Zn<sub>5</sub>SeTe<sub>4</sub> in R3m by DFT (PBE) → atomic volume 28.6 Å³/atom
InAlAsN in Pmm2, -1.5% biaxial strain in the (001) plane by PET-OMAD-S (machine-learned potential) (remark: doubtful: it relaxed to a cell whose proportions differ from the given one's by over 8%) → atomic volume 18.0 Å³/atom
gallium aluminum phosphide (Ga<sub>2</sub>AlP<sub>3</sub>) in Cm, Cm-ordered, unlike-pair fraction 39% by DFT (PBE) → atomic volume 21.2 Å³/atom
trigonal Te in P3<sub>1</sub>21 by PBE+D3(BJ) → atomic volume 31.8 Å³/atom; vs expt.: volume 34.00 Å³/atom (diffraction)
GeSi<sub>3</sub> in P3m1, at 2 gigapascals by DFT (PBEsol) → atomic volume 20.3 Å³/atom
fcc Sn by DFT (PBE) → atomic volume 28.6 Å³/atom; vs expt.: Sn (I41/amd): volume 27.05 Å³/atom (diffraction)
Ni<sub>20</sub>B<sub>6</sub>Sn<sub>3</sub> in Fm-3m by DFT (PBEsol) → atomic volume 10.1 Å³/atom; vs expt.: volume 10.26 Å³/atom (diffraction)
Sn2ScTaO6 in Fm-3m, at 10 GPa by DFT (r2SCAN) → atomic volume 12.7 Å³/atom
Cu2FeSnSe4 in I-42m, +0.5% biaxial strain in the (001) plane by DFT (PBEsol) → atomic volume 22.3 Å³/atom
B20 NiSi in P213 by MACE-MPA-0 (machine-learned potential) → atomic volume 11.2 Å³/atom; vs expt.: NiSi (Pnma): volume 12.15 Å³/atom (diffraction)
cubic perovskite YAlO<sub>3</sub>, at 20 gigapascals by SevenNet-0+D3(BJ) (machine-learned potential) → atomic volume 9.3 Å³/atom; vs expt.: YAlO3 (P63/mmc) at ambient pressure: volume 12.34 Å³/atom (diffraction)
Sb<sub>4</sub>S<sub>3</sub>Te<sub>3</sub> in C2/m, -2% biaxial strain parallel to (001) by PET-OMat-S+D3(BJ) (machine-learned potential) → atomic volume 27.7 Å³/atom
Rb<sub>2</sub>Sn<sub>2</sub>H<sub>5</sub>Br in P4/mmm by DFT (PBE) → atomic volume 22.7 Å³/atom
rock-salt GeS, at 7.5 gigapascals by PET-OMat-S (machine-learned potential) → atomic volume 18.2 Å³/atom; vs expt.: GeS (Pnma) at ambient pressure: volume 20.54 Å³/atom (diffraction)
fluorite-type NiSi<sub>2</sub> by optB88-vdW → atomic volume 13.6 Å³/atom; vs expt.: volume 13.17 Å³/atom (diffraction)
Mn2AlAs3 in P-6m2, at 6 GPa by DFT (PBEsol) (remark: doubtful: the run may have ended in a false, metastable or unconverged electronic or spin state) → atomic volume 15.5 Å³/atom